Calculated properties

| crystal | symmetry | case | theory | volume per atom [Å^3/atom] | lab value |
|---|---|---|---|---|---|
| calcium orthovanadate | C2/m | - | r²SCAN | 12.9 | - |
| GaInS3 | Cmc21 | - | GGA-PBE | 22.8 | - |
| rubidium hexafluorotungstate(V) | P42/mcm | - | GGA-PBE | 19.7 | - |
| PtIr3Gd2Si4 | P-4m2 | - | r²SCAN | 16.6 | - |
| TiFe2MgO6 | R3 | - | r2SCAN+U | 10.2 | - |
| 3R-niobium diselenide | R3m | - | vdW-DF-cx | 21.3 | volume = 21.62 Å³/atom (diffraction) |
| TcURb2O6 | Fm-3m | - | r²SCAN | 14.1 | - |
| Ta2Ir2B5 | P-6m2 | no spin | GGA-PBE | 10.8 | - |
| Eu2CN2Cl2 | C2/m | - | r²SCAN | 20.5 | volume = 20.79 Å³/atom (diffraction) |
| FeAgLiF6 | C2 | - | r2SCAN+U | 12.9 | - |
| Fe2Pt | I41/amd | - | r²SCAN | 13.4 | - |
| YNiPt2 | P63/mmc | - | r²SCAN | 18.1 | - |
| manganese tetrafluoride | I4/mmm | - | r²SCAN | 11.5 | - |
| lithium indium oxide | Fd-3m | - | r²SCAN | 11.0 | - |
| Sc2Ac2SrO7 | I4/mmm | - | r²SCAN | 14.8 | - |
| ThB2O5 | P21/m | - | r²SCAN | 12.2 | ThB2O5 (C2/c): volume = 12.59 Å³/atom (diffraction) |
| WKF6 | Immm | - | r2SCAN+U | 23.4 | - |
| RhAgSe2 | P-3m1 | - | r2SCAN+rVV10 | 19.1 | - |
| Ta2SrBa3O9 | P-3m1 | - | HSE | 15.6 | Ta2SrBa3O9 (P63/mmc): volume = 16.34 Å³/atom (diffraction) |
| rhombohedral antimony | R-3m | - | r2SCAN+rVV10 | 30.7 | volume = 30.14 Å³/atom (diffraction) |
| AgBiCr4O14 | I4 | - | r²SCAN | 14.7 | volume = 14.67 Å³/atom (diffraction) |
| PtNi3Co4 | R-3m | - | r²SCAN | 11.3 | - |
| Pb4O13S3 | I-4 | - | GGA-PBE | 14.9 | - |
| Mn5CrO8 | C2/m | - | r2SCAN+U | 11.1 | - |
| tetragonal silicon disulfide | I-42d | - | HSE06+D3 | 20.8 | volume = 21.34 Å³/atom (diffraction) |
| FeCoO3 | Pna21 | - | r²SCAN | 10.0 | - |
| thallium antimony telluride | P-1 | - | r2SCAN+rVV10 | 33.8 | TlSbTe2 (R-3m): volume = 32.93 Å³/atom (diffraction) |
| BaCe2EuO6 | Pmc21 | - | r²SCAN | 16.4 | - |
| CsCuH2 | Fd-3m | - | r²SCAN | 16.2 | - |
| Rb3(OH)3·2H2O | Cm | - | r2SCAN+rVV10 | 12.5 | - |
| NaB2AsO6 | P43212 | - | r²SCAN | 9.9 | - |
| BaFeN2 | Cmce | no spin | r²SCAN | 15.5 | - |